Computed values

With SG4, we obtain for CsY₂TlS₄ (P6̄m2) a mean electron mass of 0.73 electron masses.
Calculations on Na₂PdS₂ (Cmc2₁) with GGA-PBEsol yield a mean electron mass of 0.65 electron masses.
With r²SCAN+D3(BJ), we obtain for GaSeS (P1̄) a mean electron mass of 0.22 electron masses.
With r²SCAN+D3(BJ), we obtain for InGa₅Te₃Se₃ (Cm) (+1% biaxial strain in the (001) plane) a mean electron mass of 0.27 electron masses.
Calculations on calcium ferrite-type CaAl₂O₄ (Pnma) (at 12 GPa) with r²SCAN yield a mean electron mass of 0.84 electron masses.
Calculations on Sr₂Sc₂O₅ (P4/mmm) (-2% uniaxial strain along [100]) with SCAN+rVV10 yield a mean electron mass of 0.75 electron masses.
Calculations on LiZrRhPb (F-43m) with LDA (VWN) yield a mean electron mass of 2.77 electron masses.
Calculations on Ca₂ZnSO₆ (R3̄) with HSE yield a mean electron mass of 0.48 electron masses.
With r²SCAN+D3(BJ), we obtain for C18H10Cl2O2Se2 (P-1) (at 2 GPa) (remark: doubtful) a mean electron mass of 5.62 electron masses.
With GGA-PBEsol, we obtain for TiSiC₂ (P6₃mc) (+1.5% uniaxial strain along [11-20], other dimensions held) (remark: doubtful) a mean electron mass of 0.67 electron masses.
With r²SCAN, we obtain for Pb₄GaTaO₈ (Cmmm) (at 2 GPa) a mean electron mass of 0.36 electron masses.
With DFT-LDA, we obtain for C₆H₁₄Cl₄CoP₂ (P2₁/c) (remark: doubtful) a mean electron mass of 6.15 electron masses.
Calculations on KScTe₂ (P6₃/mmc) with DFT-LDA yield a mean electron mass of 0.54 electron masses.
With r²SCAN, we obtain for Cu₆TaVTe₈ (P4̄m2) a mean electron mass of 1.26 electron masses.
Calculations on SiO₂ (silica) (Cc) (+0.75% biaxial strain in the (001) plane) with r²SCAN yield a mean electron mass of 0.56 electron masses. In the lab, SiO2 (amorphous) shows an electron mass of 0.5 m_e (film, tunnelling effective mass, thermally grown thin oxide, Fowler-Nordheim tunnelling).
With AM05, we obtain for ordered In₀.₅Ga₀.₅P (P3m1) (+1.5% biaxial strain in the (0001) plane, other dimensions held) a mean electron mass of 0.08 electron masses. Experimentally, In0.5Ga0.5P (alloy, F-43m) has an electron mass of 0.092 m_e (film, optically detected cyclotron resonance).
Calculations on YScAl4N6 (Pm) (+2.4% uniaxial strain along [001], other dimensions held) with GGA-PBEsol yield a mean electron mass of 0.34 electron masses.
With DFT-LDA, we obtain for OF₂ (oxygen difluoride) (Pnma) (at 6 GPa) a mean electron mass of 1.56 electron masses.
Calculations on BeCdHgSe₃ (P3m1) (-0.5% biaxial strain in the (0001) plane) with MVS yield a mean electron mass of 0.16 electron masses.
With vdW-DF3-opt2, we obtain for Ga₂AlB₂N₅ (R3m) a mean electron mass of 0.43 electron masses.
With r²SCAN, we obtain for Mn4TaNbO9 (P3c1) (remark: doubtful) a mean electron mass of 0.99 electron masses.
With LAK, we obtain for monoclinic indium tantalate (-1% uniaxial strain along [100]) a mean electron mass of 1.11 electron masses.
Calculations on Sr₃As₂O₄Te₂ (R3̄m) with r²SCAN+D3(BJ) yield a mean electron mass of 0.48 electron masses.
With r²SCAN, we obtain for Ca₃AlO₄F (I4/mcm) a mean electron mass of 0.48 electron masses.
Calculations on PbGa₂Se₂Te₂ (Cccm) with GGA-PBEsol yield a mean electron mass of 0.22 electron masses.
With r²SCAN, we obtain for Ca₃YNP₂ (Immm) (on the lattice of Ca3LaNP2) a mean electron mass of 0.32 electron masses.
Calculations on Y₂S₂Se (C2/m) with GGA-PBEsol yield a mean electron mass of 0.42 electron masses.
Calculations on HfO₃ (Cmcm) with optB88-vdW yield a mean electron mass of 1.02 electron masses.
With HSE, we obtain for CaTiN2 (I-42d) (remark: doubtful) a mean electron mass of 1.23 electron masses.
With r²SCAN, we obtain for C₅FeS₅ (C2/c) a mean electron mass of 3.13 electron masses.
With HSE, we obtain for GeTiO₃ (P4mm) (at 16 GPa) a mean electron mass of 0.35 electron masses.
Calculations on BaSbAsO6 (P312) with SCAN yield a mean electron mass of 0.44 electron masses.